PBEsol gives Ca2NI (space group R-3m) an a-axis length of 3.757 Å, a unit cell dimension c of 21.61 Å, a ρ_calc of 4.169 g/cc, an average nearest-neighbour interatomic distance of 2.666 Å and a min. internuclear distance of 2.474 Å. In experiments on it, a = 3.809, c = 21.795 Å.
PBE+D3(BJ) gives PbGeCl6 (space group P312) a V/N of 30.3 Å³ per atom.
r2SCAN gives a (100)-oriented TaMn surface (space group Cmmm) (11.1 Å slab) a net magnetization of 0.97 μB per atom.
PBE gives a neutral Ir vacancy in Ir2ZnSi2 (space group P-3m1) (30-atom cell, from the pure elements) a formation energy of 1.62 eV.
HSE03 gives a (100)-oriented SrSnN2 surface (space group P4/nmm) (6.0 Å slab) an IP of 3.98 eV.
PBEsol gives a (11-20)-oriented HfTiSi2 surface (space group R-3m) (7.6 Å slab) a work function φ of 4.35 eV.
HSE06 predicts that arsenic-site selenium (site 2 of 3) in Al2PAs (space group Pm) (1 in every 6 substituted) (remark: doubtful) has a total magnetic moment per cell of 0.000 μB and a largest local magnetic moment (spin contribution) of 0.000 μB.
PBE gives a (001) thin film of YSb (yttrium monoantimonide) (t ≈ 12 Å, outermost Y atoms replaced with La) a N(E) within ~0.2 eV of EF of 0.156 states/eV per atom.
HSE06 gives a (110)-oriented c-boron monoarsenide surface (5.1 Å slab) a computed band gap of 0.00 eV. When BAs (cubic, F-43m) is measured, the band gap is 2.1 eV (single crystal, (110) face, approximate, interior of cleaved surface, p-type, possible tip-induced band bending, scanning tunnelling spectroscopy).
PBE predicts that Rb5H4Cl (space group I4/mmm) has a V/N of 35.0 Å³ per atom.
PBEsol predicts that the (100) surface of Ni2GeNb (space group Pmmn) (4.0 Å film) has a work function φ of 4.37 eV.
rev-vdW-DF2 gives selenium-site phosphorus (next to 3 Ta) in TaWSe4 (space group P-6m2) (1 in every 16 substituted) an a-axis length of 3.371 Å, a unit cell dimension c of 12.97 Å, an average distance from the dopant site to its 3 nearest neighbors of 2.440 Å and a relative variation of the volume per atom of -0.515 %.